{"formula": "Cu2PbZrTe4", "sg": "No. 6", "xc": "PET-OMat-S (machine-learned potential)", "modulus of rigidity (Hill average) [GPa]": 20.03, "Hill-averaged Young's modulus [GPa]": 52.90, "VRH Poisson's ratio": 0.321, "isotropic aggregate VP [km/s]": 3.307, "polycrystalline transverse sound velocity [km/s]": 1.699, "Debye temperature derived from elastic moduli [K]": 186.6}
{"formula": "MgCd2Zn3O6", "sg": "No. 21", "xc": "SevenNet-0 (machine-learned potential)", "modulus of rigidity (Hill average) [GPa]": 31.66, "Hill-averaged Young's modulus [GPa]": 86.97}
{"formula": "Nb6As5P", "sg": "No. 5", "xc": "DFT (PBEsol)", "modulus of rigidity (Hill average) [GPa]": 100.6, "Hill-averaged Young's modulus [GPa]": 254.8, "VRH Poisson's ratio": 0.267, "isotropic aggregate VP [km/s]": 6.325, "polycrystalline transverse sound velocity [km/s]": 3.568, "Debye temperature derived from elastic moduli [K]": 460.8}
{"formula": "ordered Si0.5Ge0.5", "sg": "No. 156", "xc": "Tersoff (force field)", "modulus of rigidity (Hill average) [GPa]": 56.12, "Hill-averaged Young's modulus [GPa]": 138.3, "single-crystal elastic constant C11 [GPa]": 169.8, "single-crystal elastic constant C12 [GPa]": 48.99, "single-crystal elastic constant C13 [GPa]": 39.87, "single-crystal elastic constant C33 [GPa]": 178.7}
{"formula": "HgTe", "sg": "No. 119", "xc": "DFT (PBEsol)", "remark": "doubtful", "modulus of rigidity (Hill average) [GPa]": 12.83, "Hill-averaged Young's modulus [GPa]": 34.94, "single-crystal elastic constant C11 [GPa]": 64.09, "single-crystal elastic constant C12 [GPa]": 24.92, "single-crystal elastic constant C13 [GPa]": 37.42, "single-crystal elastic constant C33 [GPa]": 51.14, "measured": "HgTe (F-43m): shear modulus 14.7 GPa, Young's modulus 39.4 GPa (290 K, Hill average from single-crystal stiffnesses)"}
{"formula": "ordered Ta0.5Nb0.5N", "sg": "No. 187", "xc": "PET-MAD-S 1.6 (machine-learned potential)", "modulus of rigidity (Hill average) [GPa]": 184.3, "Hill-averaged Young's modulus [GPa]": 445.9, "single-crystal elastic constant C11 [GPa]": 492.2, "single-crystal elastic constant C12 [GPa]": 180.3, "single-crystal elastic constant C13 [GPa]": 92.15, "single-crystal elastic constant C33 [GPa]": 589.9}
{"formula": "Bi2RuFeO6", "sg": "No. 146", "xc": "PET-OMat-S (machine-learned potential)", "modulus of rigidity (Hill average) [GPa]": 32.87, "Hill-averaged Young's modulus [GPa]": 89.22, "single-crystal elastic constant C11 [GPa]": 187.4, "single-crystal elastic constant C12 [GPa]": 127.9, "single-crystal elastic constant C13 [GPa]": 70.91, "single-crystal elastic constant C33 [GPa]": 104.4}
{"formula": "ordered AlTe0.5Se0.5", "sg": "No. 160", "xc": "optB88-vdW", "modulus of rigidity (Hill average) [GPa]": 19.95, "Hill-averaged Young's modulus [GPa]": 49.84, "single-crystal elastic constant C11 [GPa]": 80.93, "single-crystal elastic constant C12 [GPa]": 23.52, "single-crystal elastic constant C13 [GPa]": 15.03}
{"formula": "MgCdHgTe3", "sg": "No. 156", "xc": "r²SCAN+rVV10", "modulus of rigidity (Hill average) [GPa]": 13.42, "Hill-averaged Young's modulus [GPa]": 36.31, "single-crystal elastic constant C11 [GPa]": 64.15, "single-crystal elastic constant C12 [GPa]": 33.00, "single-crystal elastic constant C13 [GPa]": 28.05}
{"formula": "Mg3CdZn2O6", "sg": "P3m1", "xc": "SevenNet-l3i5 (machine-learned potential)", "modulus of rigidity (Hill average) [GPa]": 35.69, "Hill-averaged Young's modulus [GPa]": 96.94, "single-crystal elastic constant C11 [GPa]": 166.1, "single-crystal elastic constant C12 [GPa]": 91.44, "single-crystal elastic constant C13 [GPa]": 86.37, "single-crystal elastic constant C33 [GPa]": 163.5}
{"formula": "AlMoCo6", "sg": "No. 123", "xc": "PET-OMat-S (machine-learned potential)", "modulus of rigidity (Hill average) [GPa]": 96.77, "Hill-averaged Young's modulus [GPa]": 247.5, "single-crystal elastic constant C11 [GPa]": 257.1, "single-crystal elastic constant C12 [GPa]": 149.8, "single-crystal elastic constant C13 [GPa]": 153.4, "single-crystal elastic constant C33 [GPa]": 250.0}
{"formula": "GeSn2SSe2", "sg": "No. 156", "xc": "PET-OMAD-S (machine-learned potential)", "modulus of rigidity (Hill average) [GPa]": 19.82, "Hill-averaged Young's modulus [GPa]": 51.58, "single-crystal elastic constant C11 [GPa]": 79.62, "single-crystal elastic constant C12 [GPa]": 24.95, "single-crystal elastic constant C13 [GPa]": 34.15, "single-crystal elastic constant C33 [GPa]": 49.54}
{"formula": "RuCoAl2", "sg": "P4/mmm", "xc": "MACE-MPA-0 (machine-learned potential)", "modulus of rigidity (Hill average) [GPa]": 124.3, "Hill-averaged Young's modulus [GPa]": 307.3, "single-crystal elastic constant C11 [GPa]": 357.0, "single-crystal elastic constant C12 [GPa]": 100.5, "single-crystal elastic constant C13 [GPa]": 124.9, "single-crystal elastic constant C33 [GPa]": 330.8}
{"formula": "Y4Bi2NbSbSe14", "sg": "C2/m", "xc": "SevenNet-0 (machine-learned potential)", "modulus of rigidity (Hill average) [GPa]": 13.25, "Hill-averaged Young's modulus [GPa]": 36.58}
{"formula": "zinc-blende GaN", "sg": "F-43m", "xc": "PET-OMat-S+D3(BJ) (machine-learned potential)", "modulus of rigidity (Hill average) [GPa]": 107.4, "Hill-averaged Young's modulus [GPa]": 267.4, "single-crystal elastic constant C11 [GPa]": 261.4, "single-crystal elastic constant C12 [GPa]": 131.2, "single-crystal elastic constant C44 [GPa]": 150.2, "VRH Poisson's ratio": 0.245, "measured": "C11 285 GPa (4.7 K, picosecond acoustics); GaN (F-43m): Young's modulus 293 GPa (film, Berkovich nanoindentation), C12 149 GPa (film, 515 nm, 295 K, surface Brillouin scattering), C44 157.7 GPa (film, 515 nm, 295 K, surface Brillouin scattering); GaN (P63mc): shear modulus 120 GPa (isotropic average), Poisson's ratio 0.18 (single crystal, 298 K)"}
{"formula": "MnFePtNi5", "sg": "No. 47", "xc": "SevenNet-0 (machine-learned potential)", "modulus of rigidity (Hill average) [GPa]": 59.28, "Hill-averaged Young's modulus [GPa]": 158.3}
{"formula": "InBP2", "sg": "No. 156", "xc": "PET-OMat-S (machine-learned potential)", "modulus of rigidity (Hill average) [GPa]": 43.73, "Hill-averaged Young's modulus [GPa]": 110.9, "single-crystal elastic constant C11 [GPa]": 112.3, "single-crystal elastic constant C12 [GPa]": 34.00, "single-crystal elastic constant C13 [GPa]": 64.44, "single-crystal elastic constant C33 [GPa]": 226.4}
{"formula": "Heusler Ni2MgSn", "xc": "MACE-MPA-0 (machine-learned potential)", "modulus of rigidity (Hill average) [GPa]": 47.55, "Hill-averaged Young's modulus [GPa]": 125.6, "single-crystal elastic constant C11 [GPa]": 147.2, "single-crystal elastic constant C12 [GPa]": 101.6, "single-crystal elastic constant C44 [GPa]": 77.43, "VRH Poisson's ratio": 0.321}
{"formula": "ordered In0.125Al0.875P0.625As0.375", "sg": "No. 8", "xc": "PET-OMAD-S (machine-learned potential)", "modulus of rigidity (Hill average) [GPa]": 37.59, "Hill-averaged Young's modulus [GPa]": 96.51, "VRH Poisson's ratio": 0.284, "hardness (Vickers, empirical estimate) [GPa]": 5.676, "isotropic aggregate VP [km/s]": 6.202, "polycrystalline transverse sound velocity [km/s]": 3.408}
{"formula": "rock-salt PbTe", "sg": "Fm-3m", "xc": "GFN1-xTB (tight binding)", "modulus of rigidity (Hill average) [GPa]": 49.64, "Hill-averaged Young's modulus [GPa]": 127.0, "single-crystal elastic constant C11 [GPa]": 318.6, "single-crystal elastic constant C12 [GPa]": -15.06, "single-crystal elastic constant C44 [GPa]": 14.98, "VRH Poisson's ratio": 0.280, "measured": "shear modulus 22 GPa (cubic, 293 K, polycrystal average from single-crystal data), Young's modulus 56.9 GPa, C11 108 GPa (303.2 K, measured by Houston et al.), C12 7 GPa (single crystal, 300 K), C44 13 GPa (302 K, ultrasonic pulse-echo), Poisson's ratio 0.28 (rock salt, ultrasonic sound velocity)"}
{"formula": "ordered Ge0.5Si0.5O2", "sg": "No. 65", "xc": "PET-MAD-S 1.6 (machine-learned potential)", "modulus of rigidity (Hill average) [GPa]": 180.3, "Hill-averaged Young's modulus [GPa]": 441.7, "VRH Poisson's ratio": 0.225, "isotropic aggregate VP [km/s]": 9.752, "polycrystalline transverse sound velocity [km/s]": 5.812, "Debye temperature derived from elastic moduli [K]": 937.1}
{"formula": "GaInSb2", "sg": "Ima2", "xc": "PET-OMAD-S (machine-learned potential)", "modulus of rigidity (Hill average) [GPa]": 22.78, "Hill-averaged Young's modulus [GPa]": 58.14, "highest Γ-point phonon frequency of the simulation cell [cm-1]": 200.6, "energy relative to the ordered P-4m2 structure [meV/atom]": 3.030, "VRH Poisson's ratio": 0.276, "hardness (Vickers, empirical estimate) [GPa]": 3.440}
{"formula": "Fe", "sg": "Fm-3m", "xc": "SevenNet-0 (machine-learned potential)", "modulus of rigidity (Hill average) [GPa]": 53.97, "Hill-averaged Young's modulus [GPa]": 108.2, "single-crystal elastic constant C11 [GPa]": 48.56, "single-crystal elastic constant C12 [GPa]": 30.03, "single-crystal elastic constant C44 [GPa]": 138.7, "VRH Poisson's ratio": 0.002, "measured": "Fe (Im-3m): shear modulus 82 GPa (polycrystal, electrolytic), Young's modulus 210 GPa (welded), Poisson's ratio 0.29 (polycrystal, 295 K)"}
{"formula": "CrSi2", "sg": "No. 139", "xc": "MACE-MPA-0 (machine-learned potential)", "modulus of rigidity (Hill average) [GPa]": 144.7, "Hill-averaged Young's modulus [GPa]": 352.3, "relative energy E_rel (reference: P6222 structure) [meV/atom]": -5.35, "VRH Poisson's ratio": 0.218, "isotropic aggregate VP [km/s]": 8.907, "polycrystalline transverse sound velocity [km/s]": 5.350, "measured": "CrSi2 (P6222): shear modulus 147 GPa, Young's modulus 347 GPa, Poisson's ratio 0.18"}
{"formula": "YB6", "sg": "No. 221", "xc": "optB88-vdW", "remark": "doubtful", "modulus of rigidity (Hill average) [GPa]": 79.27, "single-crystal elastic constant C44 [GPa]": 35.14, "VRH Poisson's ratio": 0.300, "isotropic aggregate VP [km/s]": 8.631, "polycrystalline transverse sound velocity [km/s]": 4.612, "Debye temperature derived from elastic moduli [K]": 717.0, "measured": "Debye temperature 706 K (CaB6-type cubic, single crystal, calorimetric, low-temperature specific heat)"}
{"formula": "GaAs", "sg": "No. 205", "case": "constrained to the InAs lattice", "xc": "DFT (PBEsol)", "modulus of rigidity (Hill average) [GPa]": 27.19, "Hill-averaged Young's modulus [GPa]": 56.26, "single-crystal elastic constant C11 [GPa]": 56.59, "single-crystal elastic constant C12 [GPa]": 1.93, "single-crystal elastic constant C44 [GPa]": 27.09, "isotropic aggregate VP [km/s]": 3.468, "measured": "unstrained GaAs (F-43m): shear modulus 46.6 GPa, Young's modulus 119 GPa (single crystal); unstrained GaAs (cubic, F-43m): longitudinal speed of sound 5.2 km/s"}
{"formula": "Si3C5", "sg": "No. 215", "xc": "GFN1-xTB (tight binding)", "modulus of rigidity (Hill average) [GPa]": 172.0, "Hill-averaged Young's modulus [GPa]": 420.4, "single-crystal elastic constant C11 [GPa]": 415.9, "single-crystal elastic constant C12 [GPa]": 170.3, "single-crystal elastic constant C44 [GPa]": 215.5, "VRH Poisson's ratio": 0.222}
{"formula": "Ru5Ni3Ag2", "sg": "No. 65", "xc": "PET-OMat-S (machine-learned potential)", "modulus of rigidity (Hill average) [GPa]": 77.58, "Hill-averaged Young's modulus [GPa]": 206.5, "VRH Poisson's ratio": 0.331, "isotropic aggregate VP [km/s]": 5.300, "polycrystalline transverse sound velocity [km/s]": 2.665, "Debye temperature derived from elastic moduli [K]": 372.4}
{"formula": "LiYS2", "sg": "No. 166", "case": "constrained to the LiScS2 lattice", "xc": "PET-OMat-S (machine-learned potential)", "modulus of rigidity (Hill average) [GPa]": 39.82, "Hill-averaged Young's modulus [GPa]": 102.4, "single-crystal elastic constant C11 [GPa]": 156.0, "single-crystal elastic constant C12 [GPa]": 61.84, "single-crystal elastic constant C13 [GPa]": 45.88, "single-crystal elastic constant C33 [GPa]": 111.0}
{"formula": "LuMnHg2", "sg": "P4/mmm", "xc": "MACE-MPA-0 (machine-learned potential)", "modulus of rigidity (Hill average) [GPa]": 27.01, "Hill-averaged Young's modulus [GPa]": 70.92, "VRH Poisson's ratio": 0.313, "isotropic aggregate VP [km/s]": 2.833, "polycrystalline transverse sound velocity [km/s]": 1.479, "Debye temperature derived from elastic moduli [K]": 177.9}
{"formula": "SrSnO3", "sg": "No. 221", "case": "constrained to the SrTiO3 lattice", "xc": "DFT-LDA", "modulus of rigidity (Hill average) [GPa]": 144.3, "Hill-averaged Young's modulus [GPa]": 374.1, "single-crystal elastic constant C11 [GPa]": 600.2, "single-crystal elastic constant C12 [GPa]": 160.0, "single-crystal elastic constant C44 [GPa]": 108.0}
{"formula": "In3As2Sb", "sg": "No. 44", "xc": "PET-OMAD-S (machine-learned potential)", "modulus of rigidity (Hill average) [GPa]": 22.71, "Hill-averaged Young's modulus [GPa]": 58.88, "VRH Poisson's ratio": 0.296, "hardness (Vickers, empirical estimate) [GPa]": 3.430, "isotropic aggregate VP [km/s]": 3.729, "polycrystalline transverse sound velocity [km/s]": 2.007}